First-principles data

The (010) surface of ScAl7N8 (space group Cm) was studied in r²SCAN+rVV10, where its γ_surf equals 3.44 J/m^2.
BeSnAsP (space group Cc) was studied in r2SCAN meta-GGA, where its average sound velocity vm equals 3.64 km s⁻¹, its max. P-wave velocity VP over all directions equals 5.84 km s⁻¹, its minimum acoustic velocity v_min over all propagation directions equals 2.79 km s⁻¹, its longitudinal acoustic impedance of the polycrystalline aggregate equals 25.5 MRayl and its minimum lattice thermal conductivity at 300 K (Cahill model) equals 0.80 W m-1 K-1.
Within r2SCAN meta-GGA, hexagonal Lu6RhBi2 (space group P-62m) is found to have a mean atomic volume of 26.2 A^3/atom.
Within r²SCAN, from the optical spectrum, Th2Ru2Pb (space group Cmmm) is found to have a Drude plasma energy ħω_p of 3.92 eV.
monoclinic Cu6Zn3Sn3Se4S8 (space group Cm) was studied in r2SCAN meta-GGA, where its total magnetic moment per atom equals 0.00 μB per atom.
KPd2O3 (space group R-3m) was studied in Boltzmann equation in r²SCAN, where its relative coherence contribution to the lattice thermal conductivity at 300 K (BTE, r2SCAN) equals 2.50 %, its r2SCAN anisotropy ratio (max/min) of the lattice thermal conductivity κL at 300 K equals 3.96, its r2SCAN phonon thermal conductivity κph in the direction of poorest heat conduction at 300 K equals 2.82 W m-1 K-1, its r2SCAN average phonon linewidth-to-frequency ratio at 300 K equals 0.9 % and its BTE-calculated mean phonon thermal conductivity κph at 300 K using the r²SCAN functional equals 8.41 W m-1 K-1.
monoclinic Ta2CoSi2 (space group C2/m) was studied in r²SCAN+rVV10, where its total magnetic moment per atom equals 0.00 μB per atom.
Within AMSET without the carriers' screening of phonons (r²SCAN's bands fitted to HSE06's, with spin-orbit coupling), tetragonal Ga2SiS (space group I-42d) is found to have an AMSET hole drift mobility at T = 600 K of 22 cm2/V·s, an AMSET-calculated p-type power factor maximized over carrier concentration at 600 K of 51.6 μW/(cm K²), a p-type Seebeck coefficient S (10¹⁹ cm⁻³, 600 K, AMSET) of 534 uV/K, a dimensionless figure of merit at 600 K, optimized over hole concentration, for an assumed phonon thermal conductivity of 1.56, a μh (AMSET, 600 K, second-best axis) of 23 cm2/V·s and a polar optical phonon scattering rate of holes in the pure crystal at 600 K of 87.6 per ps.
Within r2SCAN meta-GGA, orthorhombic Sc2SeS2 (space group Immm) is found to have a lattice thermal conductivity along the a axis at 300 K from the Boltzmann transport equation with r2SCAN of 12.85 W m-1 K-1, a r2SCAN lattice thermal conductivity κL in the b direction at 300 K from the phonon Boltzmann equation of 9.68 W m-1 K-1, a c-axis κ_lat at 300 K from first-principles Boltzmann transport (r²SCAN) of 7.43 W m-1 K-1, a phonon mean free path at 50% cumulative lattice thermal conductivity at 300 K (BTE, r2SCAN) of 36.1 nm, an isotopically pure average lattice thermal conductivity at 300 K (r2SCAN, BTE) of 10.12 W m-1 K-1 and a four-phonon contribution to the total scattering rate of heat-carrying phonons at 300 K (r2SCAN) of 13.5 %.
orthorhombic Mg2CdZnS4 (space group Pmn21) (temperature: 300) was studied in Boltzmann equation in r²SCAN, where its BTE-calculated mean phonon thermal conductivity κph at 300 K using the r²SCAN functional equals 8.08 W m-1 K-1, its r2SCAN phonon thermal conductivity κph in the direction of poorest heat conduction at 300 K equals 6.51 W m-1 K-1, its max-to-min anisotropy ratio of the phonon thermal conductivity at 300 K from r²SCAN BTE calculations equals 1.47, its r2SCAN Boltzmann-equation mean phonon linewidth relative to frequency at 300 K equals 1.22 % and its relative coherence contribution to the lattice thermal conductivity at 300 K (BTE, r2SCAN) equals 1.80 %.
monoclinic Cu2Al2SeS3 (space group C2) was studied in derived from AMSET without the carriers' screening of phonons (r²SCAN's bands fitted to HSE06's, with spin-orbit coupling), and from the phonons' Boltzmann equation (r²SCAN), where its peak p-type ZT at 600 K with the lattice thermal conductivity scaled from 300 K equals 0.225.
Within Eliashberg theory (on r²SCAN's linear response, with PBEsol's spin-orbit correction), tetragonal VIr8 (space group I4/mmm) is found to have a λ⟨ω²⟩ of 178 meV² and an ω_log (r2SCAN, with any SOC correction) of 17.6 meV.
Within Boltzmann equation in r²SCAN, X2-Y2SiO5 (space group C2/c) is found to have a relative coherence contribution to the lattice thermal conductivity at 300 K (BTE, r2SCAN) of 12.68 %, a max-to-min anisotropy ratio of the phonon thermal conductivity at 300 K from r²SCAN BTE calculations of 1.09, a r2SCAN phonon thermal conductivity κph in the direction of poorest heat conduction at 300 K of 3.62 W m-1 K-1, a r2SCAN Boltzmann-equation mean phonon linewidth relative to frequency at 300 K of 1.77 % and a BTE-calculated mean phonon thermal conductivity κph at 300 K using the r²SCAN functional of 3.76 W m-1 K-1. When Y2SiO5 (C2/c) is measured, the thermal conductivity is 4.4 W/(m K) (295 K).
Within r²SCAN+U, monoclinic Cu3MgFe2O8 (space group C2/m) (temperature: 300) is found to have a four-phonon scattering fraction for heat-carrying modes at 300 K from the Boltzmann transport equation with r2SCAN+U of 4.1 % and a phonon mean free path at 50% cumulative lattice thermal conductivity at 300 K (BTE, r2SCAN+U) of 86.5 nm.
Li5Tl2 (space group R-3m) was studied in r2SCAN meta-GGA, where its formation enthalpy equals -0.27 eV atom⁻¹.
Within r2SCAN meta-GGA, Nb3Co2Si (space group Fd-3m) (no spin) is found to have a density ρ of 8.23 g/cm^3, an E_coh per atom of 5.89 eV atom⁻¹ and a total density of states (TDOS) at EF of 1.084 per eV per atom.
monoclinic Gd4Al4O11 (space group Pm) was studied in r²SCAN+rVV10, where its elastic shear modulus equals 115 GPa and its E equals 286 GPa.
rhombohedral ZnAlAsS (space group R3m) was studied in AMSET without the carriers' screening of phonons (r²SCAN's bands fitted to HSE06's, with spin-orbit coupling), where its relative contribution of polar optical phonons to electron scattering in the pure crystal at 900 K equals 96 %, its AMSET peak σS² along the most favourable axis divided by σS² along the least favourable axis at equal n-type doping and 900 K equals 1.4, its AMSET power factor at 900 K and optimal electron doping along the most favourable axis equals 17.0 μW/(cm K²), its σ (AMSET, ne = 10¹⁹ cm⁻³, T = 900 K) equals 84 S/cm and its μe (n = 10¹⁹ cm⁻³, 900 K, AMSET) equals 52 cm2/V·s.
orthorhombic Mn5Co6Ga (space group Cmmm) was studied in r²SCAN+DMFT at 600 K with a fixed double counting, where its daylight transmittance of a 10 nm film of the metal from dynamical mean-field theory equals 17 %, its paramagnetic gap from the DMFT optics calculation equals 0.0 eV, its ∫σ_DMFT(ω)dω/∫σ_band(ω)dω for ħω below 0.5 eV equals 43 %, its optical absorption coefficient α at λ = 5000 nm (DMFT) equals 25.6 per μm, its R(5000 nm) from DMFT equals 82 % and its solar absorptance αs of a planar surface (DMFT) equals 33.6 %.
Within Boltzmann equation in r²SCAN+U, tetragonal spinel CuCr2O4 (remark: without scattering by spins) is found to have a lattice thermal conductivity anisotropy κ_max/κ_min at 300 K (r2SCAN+U, BTE) of 1.14, a r2SCAN+U BTE phonon thermal conductivity κph in the direction of poorest heat conduction at 300 K of 6.13 W m-1 K-1 and a κl,avg at T = 300 K from r²SCAN+U of 6.72 W m-1 K-1.
Within r²SCAN+U with independent particles and r²SCAN+U's gap, Zn3CoFe8O16 (space group Cm) (gap: own, wavelength: 589, thickness: 50) is found to have a polarization anisotropy of the absorption onset of 0.16 eV, an absorption coefficient at 589 nm of 2.51 per μm, a theoretical maximum solar cell efficiency for a film 50 nm thick of 6.1 % and an ε∞ (IPA) of 5.31.
Within AMSET without the carriers' screening of phonons (r²SCAN's bands fitted to HSE06's, with spin-orbit coupling), Sr2Cu2ThSe5 (space group C2/m) is found to have an AMSET hole drift mobility at T = 600 K of 4 cm2/V·s, an AMSET-calculated p-type power factor maximized over carrier concentration at 600 K of 4.9 μW/(cm K²), a p-type Seebeck coefficient S (10¹⁹ cm⁻³, 600 K, AMSET) of 424 uV/K, a dimensionless figure of merit at 600 K, optimized over hole concentration, for an assumed phonon thermal conductivity of 0.22, a μh (AMSET, 600 K, second-best axis) of 4 cm2/V·s and a polar optical phonon scattering rate of holes in the pure crystal at 600 K of 391.0 per ps.
BaO3 (space group Aea2) was studied in r²SCAN+rVV10, where its bulk elastic modulus equals 58 GPa.
Within Boltzmann equation in r²SCAN+rVV10, Bi3InTe6 (space group R3m) is found to have a relative coherence contribution to the lattice thermal conductivity at 300 K (BTE, r2SCAN) of 17.56 %, a r2SCAN Boltzmann-equation mean phonon linewidth relative to frequency at 300 K of 4.64 % and a BTE-calculated mean phonon thermal conductivity κph at 300 K using the r²SCAN functional of 0.75 W m-1 K-1.